DFT results

Calculations on the (10-10) surface of Pb3SeTe2 (P-3m1) (3.9 Å film) with DFT (PBE) yield a calculated VBM–CBM gap of 0.15 eV.
Calculations on a TaSiC2(10-10) slab (P63mc) (8.3-Å-thick slab) with DFT (PBE) (remark: doubtful) yield a DOS within ~0.2 eV of E_F of 0.193 states/eV per atom.
With rSCAN, we obtain for the (0001) surface of α-Ga2O3 (R-3c) (6.7 Å film) (remark: doubtful: it includes the strain energy of another functional's geometry) a surface energy per unit area of 1.42 J m⁻².
Calculations on a (110) film of SnO2 (about 7 Å thick, with Hf for the outermost Sn) with DFT-LDA yield an E_vac − E_VBM of 6.19 eV.
With DFT (PBEsol), we obtain for a neutral P vacancy (V_P) (next to 1 Ga and 3 In) in InGa2P3 (P63mc) (simulation box of 36 atoms) (remark: doubtful: the moment doesn't fit the electron count, so bands are partly filled on this k-mesh) a total spin magnetic moment of the cell of 0.876 μB and a max. atomic spin moment m_s of 0.083 μB.
With MACE-MPA-0 (machine-learned potential), we obtain for TiGeO4 (P63mc) an average volume per atom of 23.1 Å^3/atom.
Calculations on Zn2GaAl3O8 (R-3m) with DFT (PBE) yield a length of lattice vector a of 5.811 Å and a unit-cell parameter c of 14.40 Å.
With DFT-LDA, we obtain for a beta-germanium(IV) nitride(0001) slab (P63/m) (7.7-Å-thick slab) an electron affinity χ of 5.43 eV.
With MACE-MPA-0 (machine-learned potential), we obtain for MgCd4Te5 (Imm2) an enthalpy of formation of -0.57 eV per atom.
With DFT-LDA, we obtain for the (010) surface of Si2GeN4 (P21/m) (4.4 Å film) an E_vac − E_VBM of 6.08 eV.
With DFT-LDA, we obtain for a (110) slab of indium(III) antimonide (InSb) (ca. 11 Å thick) a length of lattice vector a of 4.569 Å, a b of 6.461 Å, a nearest-neighbor distance averaged over all atoms of 2.787 Å and an out-of-plane distance between the outermost atoms of 9.686 Å.
Calculations on a beta-strontium disilicide(1 0 0) slab (I41/amd) (6.6-Å-thick slab) with rev-vdW-DF2 (remark: doubtful) yield a DOS within ~0.2 eV of E_F of 0.498 states/eV per atom.
Calculations on PbGe (F-43m) with RPBE yield a DOS within ~0.4 eV of E_F of 0.218 states/eV per atom.
Calculations on the (100) surface of LaPd2Ge2 (I4/mmm) (6.6 Å film) with PET-MAD-S 1.6 (machine-learned potential) yield a surface energy per unit area of 1.26 J m⁻².
With DFT (r2SCAN), we obtain for AlB3N2P2 (Imm2) a length of lattice vector a of 2.995 Å, a b of 14.68 Å, a unit-cell parameter c of 5.019 Å, a density of 2.249 g/cc, a nearest-neighbor distance averaged over all atoms of 1.703 Å and a mean nearest-neighbour (NN) distance of phosphorus for a coordination number of 3 of 1.826 Å.
With rev-vdW-DF2, we obtain for lead dibromide (PbBr2) (P-3m1) an average volume per atom of 35.5 Å^3/atom. When PbBr2 (Pnma) is measured, the volume is 30.34 Å³/atom (diffraction).
With PET-OMAD-S (machine-learned potential), we obtain for a (10-10)-oriented surface of tungsten monocarbide (WC) (P63mc) (10.8-Å-thick slab) a surface energy per unit area of 1.82 J m⁻². In experiments on WC (P-6m2), the mean surface energy is 2.8 J/m².
With PBE+D3(BJ), we obtain for Ta2Se5 (Pmmn) a directionally averaged hole effective mass (harmonic mean) of 0.824 m_e.
Calculations on an InSbTe3(0 1 0) slab (Cc) (8.2-Å-thick slab) with DFT (PBE) yield a calculated smallest direct gap of 0.983 eV.
With SevenNet-0 (machine-learned potential), we obtain for B1 hafnium mononitride an average volume per atom of 11.7 Å^3/atom. In experiments on it, the volume is 11.53 Å³/atom (diffraction).
With r2SCAN+rVV10, we obtain for Si substituting for B in BN (F-43m) (1 in 27) a substitution energy E_sub of 5.37 eV.
Calculations on a PtSeTe(11-20) slab (P3m1) (3.9-Å-thick slab) with DFT (PBEsol) yield an E_vac − E_VBM of 4.41 eV.
With DFT (PBE), we obtain for the (11-20) surface of NaHFCl (R3m) (4.1 Å film) a calculated VBM–CBM gap of 5.30 eV.
With PBE+D3(BJ), we obtain for Ga2GeTe (R3m) a calculated VBM–CBM gap of 0.00 eV.